Simulation summary

1. Ga3 In2 N6 Sc1 (P31m): MACE-MPA-0 (machine-learned potential) volume 13.6 Å³/atom
2. Si8 Ti3 W1 (Amm2), uniaxial strain ∥ [100]: +1%: PBE volume 14.3 Å³/atom
3. Ti3C2 MXene (P63/mmc), at 8 gigapascals: GFN1-xTB (tight binding) volume 11.8 Å³/atom
4. cubic germanium(II) selenide: PBE volume 22.9 Å³/atom; vs observed: GeSe (Pnma): volume 22.57 Å³/atom (diffraction)
5. Al2InGa3As6 (P31m), +1.6% biaxial strain in the (0001) plane: r2SCAN volume 24.3 Å³/atom
6. N3 Nb1 Ta2 (Imm2): PET-OMat-S (machine-learned potential) volume 11.0 Å³/atom
7. CdI2-type magnesium diiodide, +1.6% equibiaxial strain in (0001): rVV10 volume 35.3 Å³/atom; vs observed: unstrained MgI2 (P-3m1): volume 34.18 Å³/atom (150 K, diffraction)
8. RuNi3Si8 (Cmmm): GFN1-xTB (tight binding) volume 15.2 Å³/atom